Calculated properties

Within r2SCAN, Ir2Si3 in R-3c is found to have an average volume per atom of 17 Å³ per atom.
Within r2SCAN, Si2Se in Cmcm is found to have an average volume per atom of 24 Å³ per atom.
Within r2SCAN, YCuSi in P6_3/mmc is found to have an average volume per atom of 19 Å³ per atom. Experiment gives it a volume of 18.49 Å³/atom (diffraction).
LiIrF5 in C2/c was studied in r2SCAN, where its average volume per atom equals 13 Å³ per atom.
Within r2SCAN+rVV10, chalcopyrite BeSnAs2 is found to have an average volume per atom of 22 Å³ per atom.
Within r2SCAN, YHf3N4 in R-3m is found to have an average volume per atom of 12 Å³ per atom.
Within HSE06, Li3FeIn2O6 in C2/m is found to have an average volume per atom of 10 Å³ per atom.
ScSbS3 in P21/m was studied in r2SCAN+rVV10, where its average volume per atom equals 23 Å³ per atom.
Within r2SCAN, SmCo4Cu in P-6m2 is found to have an average volume per atom of 14 Å³ per atom.
magnesium zirconate (MgZrO3) in R-3 was studied in r2SCAN, where its average volume per atom equals 12 Å³ per atom.
Within r2SCAN, Y3GaN2 in P6_3/mmc is found to have an average volume per atom of 18 Å³ per atom.
CrSe2 in P-3m1 was studied in r2SCAN+rVV10, where its average volume per atom equals 20 Å³ per atom.